DFT results

CuCd2InS4 (Cm) by N12 -> E_form -0.46 eV per atom
CaSc2SiO6 (Cc) by GGA-PBEsol -> conduction-band effective mass 2.88 mₑ
Pb2Si7C (R3m) by PET-OMat-S (machine-learned potential) -> compression modulus 70 GPa
ordered Mg0.5Cd0.5CoNiIn (P-4m2) by PBEsol+DMFT -> largest local d moment surviving at long times in the paramagnet 0.494 μB, maximum instantaneous local moment of a d shell 1.422 μB, mass enhancement factor 1.806
TiB2 (P6/mmm), on the lattice of CrB2 by r2SCAN+SOC -> theoretical band-gap energy 0.00 eV; vs measured: unstrained TiB2 (P6/mmm): band gap = 0 eV (a metal, no gap)
ordered Sc0.5In0.25Ga0.25N (Ima2) by GGA-PBEsol -> E_form -0.97 eV per atom
TaWS2Te2 (P3m1) by r2SCAN+D3(BJ) -> unit cell dimension a 3.382 Å, c-axis length 26.65 Å, D_calc 8.609 g cm⁻³, average nearest-neighbour interatomic distance 2.579 Å, shortest S–neighbor distance in the first coordination shell 2.431 Å, distance from S to its farthest first-shell neighbor 2.460 Å
SNF (P-421c), under 1 GPa pressure by GW (G₀W₀@r2SCAN) -> theoretical lowest direct bandgap 6.178 eV, median photon energy of the optical transitions 11.86 eV
Ti4AuZn3 (P4/mmm) by HSE -> density of states within about 0.2 eV of the Fermi energy 0.736 states/eV per atom
V5NiGe4 (Pm) by GGA-PBEsol -> cell volume per atom 14.8 Å³/atom
Ge3ZnS4 (R-3m) by PET-MAD-S 1.6 (machine-learned potential) (remark: without LO-TO splitting) -> ω_max(Γ) 281 cm^-1
FeCoPtAu5 (Pmm2) by HISS -> cell volume per atom 16.5 Å³/atom
C6H4BrNO (P21/c) by SCAN0 -> theoretical lowest direct bandgap 5.143 eV
Rb2TaSBr5 (I4mm) by r²SCAN -> cell volume per atom 32.7 Å³/atom
MnFe (P-6m2), P-6m2 ordering, 64% unlike pairs by r²SCAN -> E_form 0.15 eV per atom
Pb3Cd2Se5 (R-3m) by HSE -> theoretical band-gap energy 0.91 eV
CsRbMgCrH6 (P3m1), AFM, alternating (0001) planes by TASK -> magnetic moment per atom 0.00 μB/atom
La2RhPdB2N2 (C222) by r2SCAN+D3(BJ)-ATM -> E_form -1.22 eV per atom
Pb2MgGeS4 (Pmm2) by GGA-PBEsol -> lowest zone-center optical phonon frequency (negative if imaginary) -109.8 cm^-1
scheelite-type barium molybdate(VI) (I41/a), -1.5% biaxial strain parallel to (001) by PET-OMat-S (machine-learned potential) -> cell volume per atom 17.2 Å³/atom; vs measured: unstrained BaMoO4 (I41/a): volume = 16.67 Å³/atom (298 K, diffraction)
Ba2IrCuZn4 (Amm2) by GGA-PBEsol -> theoretical band-gap energy 0.00 eV
ordered Mg0.25Zn0.75Se (P-43m) by GGA-PBEsol -> static dielectric constant ε0 9.5
ordered Hg0.25Cd0.75S0.875Se0.125 (P3m1), +1% biaxial strain parallel to (11-20) by HSE -> theoretical band-gap energy 1.22 eV
ordered Sn0.1Si0.4Ge0.5 (Imm2) by MACE-MPA-0 (machine-learned potential) -> compression modulus 74 GPa
PdNiGe2 (P21/m) by PBEsol+DMFT -> largest local d moment surviving at long times in the paramagnet 0.043 μB, maximum instantaneous local moment of a d shell 0.988 μB, mass enhancement factor 1.120
SrZrBiSbO8 (Cm) by DD-RSH-CAM -> theoretical band-gap energy 3.25 eV
W2Co3Cu (R-3m) by HSE -> density of states within about 0.2 eV of the Fermi energy 0.361 states/eV per atom, electron spin polarization in an energy window around EF -9.39 %, polycrystalline shear modulus in the Voigt-Reuss-Hill approximation 106.3 GPa, VRH-averaged elastic modulus E 277.9 GPa, elastic constant C11 409.9 GPa, elastic constant C12 176.4 GPa
V5Ru3 (P4/mmm) by WC -> density of states within about 0.2 eV of the Fermi energy 1.102 states/eV per atom
Ti4MnCu (P4/mmm) by SCAN+rVV10 -> density of states within about 0.2 eV of the Fermi energy 1.094 states/eV per atom
Te2SeSO8 (Cm), +1% [010] uniaxial strain by GGA-PBEsol -> conduction-band effective mass 0.49 mₑ
Ti5Si (P-62m), under 5 GPa pressure by MVS -> theoretical band-gap energy 0.00 eV
SrLaPt2P2 (P-3m1), biaxially strained by +2% in the (0001) plane, cell otherwise fixed by HSEsol -> density of states within about 0.2 eV of the Fermi energy 0.159 states/eV per atom